Calculated properties

C (Fd-3m, No. 227) | LCBOP (force field) | mean atomic volume: 5.7 Å3/atom; vs observed: volume = 5.67 Å³/atom (303 K, diffraction)
Cu, +2.25% biaxial strain in the (001) plane, other dimensions held | SevenNet-l3i5 (machine-learned potential) | strain-induced change in total energy: 10.94 meV per atom | direction-averaged in-plane stress σip (positive for tension): 6.168 GPa
BeZnS2 (P3m1, No. 156) | DFT-PBEsol | frequency of the lowest Γ-point optical mode (negative values denote imaginary frequencies): 107.4 cm⁻¹ | average lattice thermal conductivity at 300 K: 30.19 W/(m·K) | κ_lat ⊥ c at 300 K: 32.94 W/(m·K) | lattice thermal conductivity in the c direction at 300 K: 24.71 W/(m·K) | direction-averaged lattice contribution to the thermal conductivity at 300 K with every element isotopically pure: 32.58 W/(m·K) | mean clamped-ion dielectric constant: 5.704
chalcopyrite AgGaTe2 | vdW-DF-C09 (remark: doubtful: the gap is so narrow that the bands may be inverted) | directionally averaged hole effective mass (harmonic mean): 0.071 m₀